Calculated properties

Calculations on a neutral O vacancy defect (site 5 of 5) in H2CuSeO5 [P-1] (36-atom cell, from the pure elements) with HSE (remark: doubtful: it includes the strain energy of another functional's geometry) yield a formation energy of 0.97 eV.
With r2SCAN+rVV10, we obtain for a neutral Pt vacancy defect in La2Ir2Pt2P3 [I-4m2] (36-atom cell, from the pure elements) a formation energy of 1.79 eV.
Calculations on a neutral Zr-on-Al antisite in Zr6Al2P [P31m] (54-atom cell, from the pure elements) with r²SCAN yield a formation energy of 1.68 eV.
With GGA-PBEsol, we obtain for the (100) surface of Rh2InP [Pmmn] (7.1 Å film) a WF of 4.70 eV.
With PET-OMat-S (machine-learned potential), we obtain for Si substituting for As in KZnAs [P-6m2] (1 in 12) an energy of substitution of 1.69 eV.
With GGA-PBEsol, we obtain for Sc3O [P6322] a lowest zone-centre optic mode frequency (negative when imaginary) of 149.1 cm-1.
Calculations on MgZn2O3 [I4/mmm] with DFT-LDA yield a calculated widest band gap in the vicinity of the Fermi level of 1.587 eV and a calculated energy of the lowest unoccupied state relative to the highest occupied state of 1.587 eV. In the lab, MgZn2O3 (alloy, P63mc) shows a band gap of 3.99 eV (film, optical transmission).
Calculations on Co5Pd4Ni [P3m1] with HSE (remark: doubtful: the cell isn't fully relaxed) yield a formation enthalpy of -0.14 eV/atom.
With PET-MAD-S 1.6 (machine-learned potential), we obtain for TiVSn [I4/mmm] a compression modulus of 111 GPa.
With GGA-PBEsol, we obtain for ordered Mg0.2Zn0.8Zr [P4/mmm] an electronic density of states near the Fermi level (within about 0.2 eV) of 0.429 states/eV per atom.
With MS-PBEl, we obtain for ordered Mg0.75Zn0.25O [Cm] (remark: doubtful: it includes the strain energy of another functional's geometry) a formation enthalpy of -2.30 eV/atom.
Calculations on the NaIBr2(11-20) surface [P63/mmc] (6.9 Å film) with r²SCAN yield an E_surf of 0.11 J/m2.